Simulation summary

L12 Fe3Ga [Pm-3m], spins ferromagnetic
functional: r2SCAN
V/N: 12.2 Å³ per atom
experimental value: Fe3Ga (Pm-3m): volume 12.45 Å³/atom (diffraction)

Bi2Al2Li3 [C2/m, monoclinic], +2% isotropic strain within the (010) plane
functional: SevenNet-l3i5 (machine-learned potential)
remark: doubtful: it relaxed to a cell whose proportions differ from the given one's by over 8%
V/N: 25.6 Å³ per atom

AuInSb2 [P3m1, trigonal]
functional: PET-OMat-S (machine-learned potential)
V/N: 33.1 Å³ per atom

Zn2VLa [P4/mmm, tetragonal]
functional: PET-OMat-S (machine-learned potential)
remark: not the ground state
V/N: 19.9 Å³ per atom

WMo4S10 [Cm], +1% biaxial strain in the (100) plane
functional: GFN1-xTB (tight binding)
V/N: 17.7 Å³ per atom

VTaSe5 [I4mm, tetragonal], external pressure of 1.5 GPa
functional: PBE
V/N: 36.2 Å³ per atom

TiNbSr2O6 [P4/mmm, tetragonal], +1.5% isotropic strain within the (001) plane
functional: PBEsol
V/N: 12.7 Å³ per atom

ferroelectric orthorhombic ZrO2
functional: MACE-MPA-0 (machine-learned potential)
V/N: 11.8 Å³ per atom
experimental value: volume 11.28 Å³/atom (diffraction)

RhCd2 [P4/mmm], +0.8% biaxial strain in the (001) plane
functional: MACE-MPA-0 (machine-learned potential)
V/N: 22.1 Å³ per atom

klockmannite CuSe, -2% [0001] uniaxial strain
functional: PBEsol
V/N: 19.3 Å³ per atom
experimental value: unstrained CuSe (P63/mmc): volume 19.31 Å³/atom (diffraction)

Mg3Cd3SeTe5 [P3m1], +2.4% biaxial strain in the (10-10) plane
functional: r2SCAN
V/N: 34.1 Å³ per atom

MnPbO3 [P63/mmc, hexagonal]
functional: r2SCAN
V/N: 12.8 Å³ per atom

AlTa3C2 [P63/mmc, hexagonal], +2.4% isotropic strain within the (10-10) plane
functional: PET-OMat-S (machine-learned potential)
V/N: 13.9 Å³ per atom
experimental value: unstrained AlTa3C2 (P63/mmc): volume 13.32 Å³/atom (293 K, diffraction)

CoTmS3 [Pnma, orthorhombic]
functional: PBE
V/N: 16.6 Å³ per atom

ordered Sn1.5Si1.5N4 [Pm, monoclinic], +2.4% isotropic strain within the (010) plane
functional: PBEsol
V/N: 13.7 Å³ per atom

AlNiTi [P3m1, trigonal]
functional: MACE-MPA-0 (machine-learned potential)
V/N: 14.1 Å³ per atom

ZnSc2Si [P4/mmm, tetragonal]
functional: SevenNet-l3i5 (machine-learned potential)
V/N: 17.8 Å³ per atom

Cu3CsS2 [P-3m1, trigonal]
functional: PET-OMAD-S (machine-learned potential)
V/N: 26.1 Å³ per atom

SiC [R-3m, rhombohedral]
functional: PBEsol
V/N: 10.9 Å³ per atom
experimental value: SiC (R3m): volume 10.33 Å³/atom (diffraction)

antifluorite Rb2Se [Fm-3m, cubic], external pressure of 4 GPa
functional: PET-OMAD-S (machine-learned potential)
V/N: 35.1 Å³ per atom
experimental value: Rb2Se (Fm-3m) at ambient pressure: volume 42.97 Å³/atom (diffraction)

Ni3Pd2PtSi3 [Amm2, orthorhombic], +0.8% isotropic strain within the (010) plane
functional: PET-OMAD-S (machine-learned potential)
V/N: 12.4 Å³ per atom

PtMnTe2 [Pmma, orthorhombic], -1% [100] uniaxial strain
functional: r2SCAN
remark: doubtful: it relaxed to a cell whose proportions differ from the given one's by over 8%
V/N: 22.7 Å³ per atom

BiAgS2 [R-3m, rhombohedral], +3.6% [11-20] uniaxial strain
functional: CHGNet 0.3.0+D3(BJ) (machine-learned potential)
V/N: 21.3 Å³ per atom
experimental value: unstrained BiAgS2 (P-3m1): volume 22.79 Å³/atom (diffraction)

PbSiCSn [P3m1, trigonal]
functional: rev-vdW-DF2
V/N: 21.0 Å³ per atom

MnP [P63/mmc, hexagonal]
functional: PET-OMat-S (machine-learned potential)
remark: not the ground state
V/N: 12.7 Å³ per atom
experimental value: MnP (Pnma): volume 12.34 Å³/atom (diffraction)

Cu3Au-type ZnPt3
functional: LDA
V/N: 14.2 Å³ per atom
experimental value: volume 14.75 Å³/atom (diffraction)

γ-TiH [P42/mmc, tetragonal], +3% isotropic strain within the (001) plane
functional: PBE
V/N: 10.3 Å³ per atom

fluorite-type CoSi2 [Fm-3m, cubic]
functional: r2SCAN
V/N: 12.6 Å³ per atom
experimental value: volume 12.87 Å³/atom (diffraction)

SnC [Pmma]
functional: PET-OMat-S (machine-learned potential)
V/N: 18.7 Å³ per atom

Hg [P6/mmm, hexagonal]
functional: PBE
remark: doubtful
V/N: 29.5 Å³ per atom
experimental value: Hg (P21/c): volume 45.13 Å³/atom (diffraction)

TaVO4 [Cmc21, orthorhombic]
functional: CHGNet 0.3.0 (machine-learned potential)
V/N: 12.2 Å³ per atom

HfZr2TiO8 [C222], C222 order with 100% unlike pairs
functional: SevenNet-0+D3(BJ) (machine-learned potential)
V/N: 13.8 Å³ per atom